Simulation summary

Calculations on vanadium ruthenium silicide (VRuSi) [#107] with HSE06 yield a density of states within about 0.2 eV of the Fermi level of 0.457 states/eV per atom and a mean Fermi velocity of 4.590 10⁵ m/s.

With PBEsol, we obtain for intermetallic YAuInAl4 [#123] (remark: without LO-TO splitting) a top optical phonon of 318 cm-1.

With PBEsol, we obtain for intermetallic RuCuZn2 [#123] (remark: without LO-TO splitting) a top optical phonon of 268 cm-1.

With PBEsol, we obtain for rubidium gold bromide (Rb3AuBr2) [#71] a volume of 40.3 Å³/atom.

Calculations on intermetallic Mg2LaPt2 [#139] with r2SCAN yield a density of states within about 0.2 eV of the Fermi level of 0.421 states/eV per atom, a Drude plasma energy (mean over directions) of 4.942 eV, a Drude plasma energy (in the basal plane) of 4.606 eV, a Drude plasma energy (along c) of 5.553 eV, a resistivity times mean free path, ρλ (mean over directions) of 14.51 10⁻¹⁶ Ω m² and a resistivity times mean free path, ρλ (in the basal plane) of 16.30 10⁻¹⁶ Ω m².

With PBEsol, we obtain for Cu1 P1 Se1 [#62] an energy of formation of -0.14 eV/atom.

Calculations on Au2 Ga2 Se1 Te3 [#5] with r2SCAN+D3(BJ) yield a volume of 28.2 Å³/atom.

With EAM (force field), we obtain for intermetallic Fe2CoPt3 [#10] (remark: without LO-TO splitting) a top optical phonon of 239 cm-1.

Calculations on potassium hydrogen difluoride (KHF2) [#166] with r2SCAN+D3(BJ) yield a computed smallest direct gap of 7.521 eV.

With r2SCAN+D4, we obtain for Al1 As1 Ga1 Sb1 [#156] a computed band gap of 0.72 eV.

Calculations on Cs2AuBr [R3m] with SCAN+rVV10 yield an energy of formation of -1.22 eV/atom.

Calculations on alpha-Sn [Fd-3m] (-2% uniaxial strain along [110]) with PET-MAD-S 1.6 (machine-learned potential) yield an energy relative to the unstrained cell of 2.573 meV/atom and a uniaxial stress, positive in tension of -1.078 GPa.

With rSCAN, we obtain for Ta2Si [P63/mmc] a density of states within about 0.2 eV of the Fermi level of 0.686 states/eV per atom.

Calculations on zinc cadmium aluminum chloride (ZnCdAl2Cl8) [#1] with r2SCAN+D3(BJ) yield a mean electron mass of 0.76 m_e.

Calculations on CaZnP [C2/m] (+1% uniaxial strain along [010]) with LDA yield a volume of 19.9 Å³/atom.

Calculations on intermetallic LuZr3In2 [#164] with r2SCAN-L yield a volume of 23.3 Å³/atom.

Calculations on WZnAl2 [I4/mmm] with MACE-MPA-0 (machine-learned potential) (remark: without LO-TO splitting) yield a top optical phonon of 290 cm-1.

With LDA, we obtain for zirconium platinum germanide (ZrPtGe) [#216] (-4.5% (001) biaxial strain) a computed smallest direct gap of 1.425 eV.

With HSE06, we obtain for Cs2 P1 Sb1 Sn2 [#156] (remark: without LO-TO splitting) a top optical phonon of 260 cm-1.

Calculations on TiNb3Si8 [Cm] with r2SCAN-L yield a computed band gap of 0.00 eV.

Calculations on SrHOI [P63mc] (-1% biaxial strain in the (0001) plane) with r2SCAN yield a lattice constant a of 4.234 Å, a lattice constant c of 11.57 Å, a density of 4.280 g/cm³, a mean distance to the nearest neighbour of 1.885 Å, a shortest distance from I to its first shell of neighbours of 3.086 Å and a longest distance from I to its first shell of neighbours of 3.819 Å.

Calculations on Y2BiO2 [I4/mmm] (+1.5% uniaxial strain along [100]) with PET-OMat-S (machine-learned potential) yield a lowest optical phonon at the zone centre (negative if imaginary) of 57.75 cm⁻¹.

With r2SCAN, we obtain for intermetallic AuCu [#51] a volume of 14.5 Å³/atom. In the lab, AuCu (P4/mmm) shows a volume of 14.39 Å³/atom (diffraction).

With WC, we obtain for yttrium lutetium hydride (YLuH4) [#123] ((1,1) superlattice) an energy of formation of -0.76 eV/atom.

With PET-MAD-S 1.6 (machine-learned potential), we obtain for AgCuIn [I4mm] (-4.5% biaxial strain in the (100) plane, other dimensions held) (remark: without LO-TO splitting) a top optical phonon of 200 cm-1.

With r2SCAN+rVV10, we obtain for La2IrTe [R-3m] a density of states within about 0.2 eV of the Fermi level of 0.627 states/eV per atom and a mean Fermi velocity of 4.292 10⁵ m/s.

With PBEsol on HSE06 bands + SOC, we obtain for intermetallic ZrAuIn [#216] (-1.5% (111) biaxial strain) an electron mobility at 300 K (mean over directions) of 524.9 cm²/(V s), an electron mobility at 300 K (in the strained plane, on average) of 505.5 cm²/(V s), an electron mobility at 300 K (normal to the strained plane) of 563.7 cm²/(V s), a hole mobility at 300 K (mean over directions) of 166.7 cm²/(V s), a hole mobility at 300 K (in the strained plane, on average) of 218.6 cm²/(V s) and a hole mobility at 300 K (normal to the strained plane) of 62.94 cm²/(V s).

With WC, we obtain for Ag1 Au1 Cs2 S4 Ti1 [#21] (at 2 GPa) a volume of 25.2 Å³/atom.

With HSE03+SOC, we obtain for Hf3ZrN4 [Pmm2] a density of states within about 0.2 eV of the Fermi level of 0.195 states/eV per atom.

With HSE06+D3, we obtain for Sr2CdBr6 [P-31m] (at 1.5 GPa) a lattice constant a of 7.445 Å, a lattice constant c of 6.070 Å, a density of 4.372 g/cm³, a mean distance to the nearest neighbour of 2.846 Å and a mean distance from the Br site to its 3 nearest neighbours of 2.941 Å.

Calculations on r-boron nitride with PBEsol on HSE06 bands + SOC yield an electron mobility at 300 K (mean over directions) of 258.4 cm²/(V s), an electron mobility at 300 K (in the basal plane) of 305.2 cm²/(V s), an electron mobility at 300 K (along c) of 164.7 cm²/(V s), an electron mobility at 300 K (in the strained plane, on average) of 305.2 cm²/(V s), an electron mobility at 300 K (normal to the strained plane) of 164.7 cm²/(V s) and a hole mobility at 300 K (mean over directions) of 147.5 cm²/(V s). Experimentally, BN (cubic, F-43m) has an electron mobility of 200 cm²/(V s) (300 K) and a hole mobility of 500 cm²/(V s) (300 K, p-type, acceptor concentration 5e18 cm-3). Experimentally, BN (zincblende, F-43m) has an electron mobility of 200 cm²/(V s) (n-type, highest achieved, donor density 6e16 cm-3).

With TPSSh, we obtain for CdHgZn3Te5 [R3m] a computed band gap of 1.09 eV.